HSE06+D3 predicts that CuGa2AsS2 (I-4m2) has a volume of 19.5 Å³/atom.

G0W0@r2SCAN gives MgZr4N5 (I4/m) a lifetime of electrons at 2 eV by G0W0 of 7.1 fs, an inelastic mean free path of electrons at 2 eV by G0W0 of 4.5 nm, an inelastic mean free path of electrons at 5 eV by G0W0 of 1.2 nm, a lifetime of holes at 2 eV by G0W0 of 5.0 fs and an inelastic mean free path of holes at 2 eV by G0W0 of 3.7 nm.

hybrid DFT (HSE06) gives the potassium sodium telluride KNaTe (Pnma, #62) a calculated least direct gap of 2.82 eV.

r2SCAN+rVV10 predicts that TiO(SO₄) (C2/c, #15) has a net moment of 0.00 μB/atom.

DFT (r2SCAN) gives the (101̄1) surface plane of Hf-Mo-Al compound Hf₂MoAl₃ (P6₃/mmc, #194) a work function of 3.89 eV.

Boltzmann equation in r2SCAN, with O's mass set to 22 predicts that NdOCl (P4/nmm, #129) (temperature: 300, mass of: O, mass: 22.0) has a mean lattice thermal conductivity at 300 K by the Boltzmann equation in r2SCAN, with one element's mass changed of 5.47 W/(m K), a lattice thermal conductivity in its best direction at 300 K by the Boltzmann equation in r2SCAN, with one element's mass changed of 7.18 W/(m K), a lattice thermal conductivity in its worst direction at 300 K by the Boltzmann equation in r2SCAN, with one element's mass changed of 2.04 W/(m K), a ratio of the best direction's lattice thermal conductivity to the worst's at 300 K by the Boltzmann equation in r2SCAN, with one element's mass changed of 3.52, a mean lattice thermal conductivity with one isotope of each element at 300 K by the Boltzmann equation in r2SCAN, with one element's mass changed of 5.53 W/(m K) and a mean width of the phonons, as a share of their frequency, at 300 K by the Boltzmann equation in r2SCAN, with one element's mass changed of 2.13 %.

DFT (r2SCAN) predicts that the strontium gold silicide Sr₃Au₄Si₄ (Immm, #71) has a density of 7.89 g/cm³, an energy above competing phases of 22 meV/atom, a cohesive energy of 4.05 eV/atom and a states at Fermi level of 0.43 per eV per atom.

DFT (r2SCAN) gives the zirconium tin oxide Zr₃SnO₈ (P4̄3m, #215) an electronic permittivity of 5.00, a lowest optical vibration at Γ of 116 cm⁻¹, a highest vibration at Γ, with the longitudinal shift of 728 cm⁻¹ and a mean frequency of the polar vibrations of 155 cm⁻¹.

r2SCAN, for the best-conducting or the mean polarisation gives Ni (Fm3̄m, #225) an energy of the lowest plasmon for the best-conducting or the mean polarisation of 5.11 eV.

Boltzmann equation in the hybrid HSE06 predicts that HfSiO4 (I41/amd) (temperature: 300) has a mean lattice thermal conductivity at 300 K by the Boltzmann equation in HSE06 of 19.97 W/(m K), a lattice thermal conductivity in its worst direction at 300 K by the Boltzmann equation in HSE06 of 18.85 W/(m K), a ratio of the best direction's lattice thermal conductivity to the worst's at 300 K by the Boltzmann equation in HSE06 of 1.18 and a mean width of the phonons, as a share of their frequency, at 300 K by the Boltzmann equation in HSE06 of 1.00 %. In experiments on it, the thermal conductivity is 11 W/(m K) (polycrystal, 295 K).

r2SCAN+rVV10 predicts that the (010) surface plane of indium telluride In₅Te₃ (Cmcm, #63) has a work function of 4.49 eV.

r2SCAN+rVV10 gives Sr₂ZnAsN (P2₁/m, #11) a shear modulus of 37 GPa and a Young's modulus of 91 GPa.